1. K3Ta(O2)4 [I-42m]: DFT-r2SCAN formation enthalpy -1.57 eV per atom
2. CaAg4Al2 [I4/mmm]: DFT-r2SCAN calculated density 6.72 g/cm³, energy above the lowest-energy combination of other phases 14 meV atom⁻¹, density of states at the Fermi energy 0.29 per eV per atom
3. MgSr3Si2O8 [C2/c, #15]: r²SCAN+rVV10 computed band gap 5.59 eV; vs lab value: MgSr3Si2O8 (monoclinic P21/a, P21/c): band gap 5.96 eV (powder, diffuse reflectance spectroscopy)
4. GaTeI [Pnnm, #58]: DFT-HSE06 computed band gap 2.37 eV
5. Pd5B2 [C2/c], (311) surface: RPBE surface energy per unit area 1.22 J/m²
6. manganese palladium arsenide MnPdAs [P-62m, #189]: DFT-r2SCAN (remark: the magnetic order is undecided) spontaneous magnetization 0.98 T, absolute DOS spin polarization at E_F 75 %, E(lowest non-FM order) − E(FM) 4 meV per magnetic atom
7. Fe-Co-Ga compound FeCo5Ga4 [R-3m, #166]: DFT-r2SCAN incompressibility 189 GPa
8. NiZnSi2O6 [C2/c, #15]: r²SCAN+U computed smallest direct band-gap energy E_g,dir 4.16 eV
9. 3C-GaP: the study of doping limits (r²SCAN, against HSE06's band edges) n-type Fermi-level limit below E_C -0.14 eV, VBM-referenced Fermi energy at the hole-doping limit -0.82 eV
10. Na2Ti2O5 [C2/m]: DFT-r2SCAN computed band gap 3.62 eV
11. tungsten boride W3B2 [P4/mbm, #127]: DFT-r2SCAN rigidity modulus 196 GPa, elastic modulus (E) 495 GPa
12. Cd2Ge2As3P [C2], (201) surface: r²SCAN+rVV10 surface energy per unit area 0.79 J/m²
13. OsSi [Pm-3m], (211) surface: DFT (LDA) surface energy per unit area 2.52 J/m²
14. BaSr2(PO4)2 [R-3m]: DFT-r2SCAN rigidity modulus 44 GPa, elastic modulus (E) 115 GPa
15. Mn-Fe compound Mn3Fe [Pmmm, #47]: DFT-r2SCAN calculated density 6.92 g/cm³, energy above the lowest-energy combination of other phases 40 meV atom⁻¹, cohesive energy E_c 3.55 eV per atom, density of states at the Fermi energy 0.66 per eV per atom
16. Ca-Cu-Zn compound CaCuZn3 [Cmcm, #63]: r²SCAN+rVV10 V/N 17.6 A^3/atom
17. Ca3Ti2O7 [Cmc21], Na on Ca's site: r²SCAN, against HSE06's band edges donor depth below E_c 3.10 eV, acceptor energy level E_A measured from the top of the valence band 0.96 eV, deepest defect level measured from the nearest band edge 0.96 eV
18. hexagonal Ta2N [P-31m, #162]: DFT-r2SCAN rigidity modulus 163 GPa, elastic modulus (E) 414 GPa; vs lab value: Ta2N (P63/mmc): Young's modulus 350 GPa (as-sputtered, less dense than annealed film, on sapphire, nanoindentation)
19. barium zirconium niobium oxide Ba2ZrNb2O9 [P63/mmc, #194]: DFT-HSE06 computed band gap 3.51 eV
20. ZnAg2SiTeSe3 [Cm, #8]: DFT-r2SCAN high-frequency dielectric constant ε_∞ (r2SCAN) 7.81
21. Mn-Pd compound Mn3Pd7 [C2/m, #12], (11-2) slab: RPBE RPBE E_ads(O2, molecular) -0.77 eV
22. Sr-Ag-Ga compound SrAg4Ga8 [I4/mmm, #139]: DFT-r2SCAN formation enthalpy -0.09 eV per atom
23. NaPO3 [P-1, #2]: DFT-HSE06 computed band gap 7.18 eV
24. hexagonal GaN, interstitial Al: the study of a defect in DD-RSH-CAM (with r²SCAN's lattice and size correction) depth of the deepest CTL from the closest band edge (DD-RSH-CAM functional) 0.51 eV
25. Cu2MgSiTe4 [I-42m], (001) surface: r²SCAN+rVV10 surface energy per unit area 0.45 J/m²
26. lutetium cobalt gallium germanide Lu2CoGa4Ge2 [I4/mmm, #139], (001) slab, non-spin-polarized: DFT-r2SCAN surface energy per unit area 0.99 J/m²
27. YS2H2Cl [P21/m, #11]: r²SCAN+rVV10 calculated density 2.88 g/cm³, energy above the lowest-energy combination of other phases 10 meV atom⁻¹, cohesive energy E_c 4.10 eV per atom
28. Ti-Sn compound Ti2Sn3 [Cmce, #64], (110) slab: DFT-r2SCAN vacuum work function 3.91 eV
29. erbium rhodium oxide Er5Rh2O12 [C2/m, #12], neutral O vacancy: DFT-r2SCAN (remark: 4f moments left out) total magnetic moment change ΔM upon vacancy formation -2 μB
30. Sm-Fe-Al compound SmFe2Al [Pmma, #51], (001) slab: DFT-r2SCAN r2SCAN energy change on adsorption of N2 without dissociation -1.25 eV
31. Ca6GaN5 [P63/mcm]: DFT-HSE06 computed band gap 1.63 eV
32. strontium cobalt oxide SrCo6O11 [P63/mmc, #194]: DFT-r2SCAN rigidity modulus 111 GPa, elastic modulus (E) 287 GPa